Sc₂InAlO₆ in R3, No. 146
functional: SevenNet-0 (machine-learned potential)
volume: 11.4 Å3/atom

CoPdMn in I4mm, No. 107
functional: MACE-MPA-0 (machine-learned potential)
remark: not the ground state; doubtful: it relaxed to a cell whose proportions differ from the given one's by over 8%
volume: 13.4 Å3/atom

Zr₂V₃N₅ in R3̄m, No. 166
functional: GGA-PBE
volume: 10.1 Å3/atom

titanium dioxide-II, -1% axial strain in the [010] direction
functional: Buckingham (force field)
volume: 10.0 Å3/atom
experiment: unstrained TiO2 (P42/mnm): volume = 10.41 Å³/atom (diffraction)

MoCoSi in P-62m
functional: GGA-PBE
volume: 12.7 Å3/atom

Co₂Ni₃Si₁₀ in C2/m, No. 12, biaxial ε∥ = +2%, (001) plane
functional: GGA-PBE
volume: 13.3 Å3/atom

SiGe₅ in I4̄m2, No. 119
functional: r2SCAN meta-GGA
volume: 22.3 Å3/atom

InGa₃Al₂As₆ in Cm, No. 8
functional: r2SCAN meta-GGA
volume: 23.7 Å3/atom

HfNb₃WC₅ in R3m, No. 160, biaxial ε∥ = -1%, (0001) plane
functional: GGA-PBEsol
volume: 10.9 Å3/atom

LaAl2B in P6222, +2% uniaxial strain along [11-20]
functional: PET-OMAD-S (machine-learned potential)
volume: 18.3 Å3/atom

ScPb₂TaO₆ in Amm2, No. 38, -1% axial strain in the [001] direction
functional: MACE-MPA-0 (machine-learned potential)
volume: 14.2 Å3/atom

WC-type NbN in P-6m2, +2.25% biaxial strain in the (0001) plane
functional: rev-vdW-DF2
volume: 11.3 Å3/atom
experiment: unstrained NbN (P-6m2): volume = 10.44 Å³/atom (diffraction)

CuCrS₂ (copper chromium disulfide) in P3̄m1, No. 164
functional: GGA-PBE
volume: 15.2 Å3/atom
experiment: CuCrS2 (R3m): volume = 16.20 Å³/atom (4 K, diffraction)

CoAuC₂Se₂ in Pc, No. 7, biaxial ε∥ = -1%, (001) plane
functional: GGA-PBE
volume: 13.5 Å3/atom

In4Ga2P5As in Pm, -2% biaxial strain in the (100) plane
functional: PET-OMAD-S (machine-learned potential)
volume: 23.5 Å3/atom

Li₂HfO₃ (lithium hafnate) in Immm, No. 71
functional: GGA-PBEsol
volume: 9.7 Å3/atom